DFT results

crystal & symmetry & method & remark & V/N [Å³ per atom] & experiment \\
\hline
Ti4Ru2C3N3 & Pm, No. 6 & PET-MAD-S 1.6 (machine-learned potential) & - & 10.0 & - \\
In3AsP2 & Cmc2_1, No. 36 & PET-OMAD-S (machine-learned potential) & - & 26.3 & - \\
1T-titanium ditelluride & P-3m1, No. 164 & PBE+D3(BJ) & - & 25.0 & volume 26.76 Å³/atom (diffraction) \\
In4GaSb5 & Imm2 & DFT-PBEsol & - & 33.4 & - \\
LaNbO4 & I41/a & vdW-DF & - & 15.1 & LaNbO4 (C2/c): volume 13.95 Å³/atom (diffraction) \\
Ge (germanium) & - & DFT-PBEsol & - & 22.9 & volume 22.63 Å³/atom (diffraction) \\
rutile (titanium dioxide) & - & DFT-PBEsol & - & 10.3 & volume 10.41 Å³/atom (diffraction) \\
antifluorite K2O & Fm-3m & DFT-PBEsol & - & 21.2 & volume 22.22 Å³/atom (diffraction) \\
In2SeS & Cm, No. 8 & PET-MAD-S 1.6+D3(BJ) (machine-learned potential) & - & 27.8 & - \\
LaYO3 (lanthanum yttrium oxide) & P-3m1, No. 164 & MACE-MPA-0 (machine-learned potential) & - & 15.2 & - \\
MnSeO3 (manganese selenite) & Pnma, No. 62 & PET-OMat-S (machine-learned potential) & not the ground state & 12.9 & volume 12.33 Å³/atom (diffraction) \\
Ag3Br2I & I4/mmm, No. 139 & PET-MAD-S 1.6 (machine-learned potential) & - & 26.0 & - \\
Ca2Ge & Pnma & DFT-PBEsol & - & 27.1 & Ca2Ge (P63mc): volume 31.39 Å³/atom (diffraction) \\
rock-salt lithium iodide & - & MACE-MPA-0 (machine-learned potential) & - & 27.7 & volume 27.00 Å³/atom (diffraction) \\
Cd2Zn3S3Se2 & R3m & DFT-PBEsol & - & 22.7 & - \\
Hf2ZrSTe4Se & Cm, No. 8 & r2SCAN+D3(BJ) & - & 29.0 & - \\
InCu3O2 & R-3m, No. 166 & MACE-MPA-0 (machine-learned potential) & - & 16.0 & - \\
WSSe & P-3m1 & rev-vdW-DF2 & - & 19.3 & - \\
TiTaSi4 & C2/m, No. 12 & DFT-PBE & - & 14.7 & - \\
Mo (molybdenum) & - & spline MEAM (force field) & - & 15.9 & volume 15.57 Å³/atom (diffraction) \\
CuYOS & R3m, No. 160 & SevenNet-0 (machine-learned potential) & - & 16.8 & - \\
LaY3O6 & P3m1, No. 156 & DFT-r2SCAN & - & 14.3 & - \\
K2BiNbO6 & Fm-3m, No. 225 & MACE-MPA-0 (machine-learned potential) & - & 14.4 & - \\
Al2SbAs & P-4m2, No. 115 & DFT-PBE & - & 26.7 & - \\